tetragonal MgPd$_{5}$Hg$_{2}$ (I4/mmm, #139) / DFT-PBEsol / volume: 16.0 Å³ per atom
rhombohedral MgMnRu$_{2}$ (R$\bar{3}$m, #166) / hybrid DFT (HSE06) (remark: doubtful) / volume: 14.4 Å³ per atom
Sc3SiSe2 (C2/m), Immm order / DFT (r2SCAN) / volume: 20.6 Å³ per atom
monoclinic InAl$_{7}$As$_{7}$Sb (Cm, #8) / DFT-PBEsol / volume: 24.2 Å³ per atom
hexagonal Rb$_{2}$NaP (P6$_{3}$/mmc, #194) / DFT (LDA) / volume: 31.0 Å³ per atom
hexagonal TlBr$_{2}$I (P6$_{3}$/mmc, #194) / DFT (r2SCAN) / volume: 49.5 Å³ per atom
cubic Cu$_{4}$I$_{3}$Cl (P$\bar{4}$3m, #215), biaxially strained by -1% in the (001) plane / DFT-PBEsol / volume: 24.1 Å³ per atom
InSb-I / hybrid DFT (HSE06) / volume: 35.0 Å³ per atom [lab value: volume 33.98 Å³/atom (diffraction)]
hexagonal Ga$_{2}$TeSe (P$\bar{6}$m2, #187) / DFT (LDA) / volume: 26.1 Å³ per atom
orthorhombic InBr (Cmcm, #63), biaxially strained by -4.5% in the (010) plane / AM05 / volume: 30.1 Å³ per atom [lab value: unstrained InBr (Cmcm): volume 32.67 Å³/atom (diffraction)]
orthorhombic Ge$_{5}$SiC$_{4}$ (Imm2, #44), pressure: 9 GPa / DFT-PBEsol / volume: 12.7 Å³ per atom
delafossite AgAlO$_{2}$ (R$\bar{3}$m, #166), [1$\bar{1}$00] axis strained uniaxially by -1.6% / DFT-PBEsol / volume: 10.9 Å³ per atom [lab value: unstrained AgAlO2 (P63/mmc): volume 11.09 Å³/atom (diffraction)]
Mg3TeSe2 (Immm), -1% biaxial strain in the (010) plane / PET-OMat-S (machine-learned potential) / volume: 22.5 Å³ per atom
rhombohedral AlGa$_{4}$NP$_{4}$ (R3m, #160), biaxially strained by -4.5% in the (0001) plane / GFN1-xTB (tight binding) / volume: 19.2 Å³ per atom
tetragonal Mg$_{5}$CuNi$_{2}$O$_{8}$ (P4/mmm, #123) / DFT-PBEsol (remark: doubtful) / volume: 9.2 Å³ per atom
tetragonal Hf$_{2}$Ru$_{3}$N$_{5}$ (I4/mmm, #139) / DFT-PBEsol / volume: 10.3 Å³ per atom
trigonal RhSn$_{4}$ (P3$_{1}$21, #152) / DFT-PBEsol / volume: 22.8 Å³ per atom
triclinic AgBiS (P1, #1), pressure: 2 GPa / hybrid DFT (HSE06) / volume: 25.2 Å³ per atom
monoclinic Au$_{8}$Ag$_{3}$ (C2/m, #12), biaxially strained by -1.5% in the (001) plane / EAM (force field) / volume: 16.7 Å³ per atom
Ta5W3 (P4/mmm) / DFT (r2SCAN) / volume: 17.2 Å³ per atom
monoclinic Ag$_{4}$Ge$_{2}$S$_{4}$TeSe (Cm, #8) / PET-MAD-S 1.6 (machine-learned potential) / volume: 24.4 Å³ per atom
orthorhombic Pt$_{3}$NiZn (Cmcm, #63), ferromagnetic (001) planes stacked antiferromagnetically / DFT-PBEsol / volume: 13.7 Å³ per atom
rhombohedral BaSrTl$_{2}$I$_{6}$ (R3, #146), [0001] axis strained uniaxially by +4.5% / mBEEF / volume: 52.4 Å³ per atom
triclinic C$_{6}$H$_{16}$Ga$_{2}$Cl$_{4}$N$_{2}$ (P$\bar{1}$, #2) / PET-OMAD-S+D3(BJ) (machine-learned potential) / volume: 10.8 Å³ per atom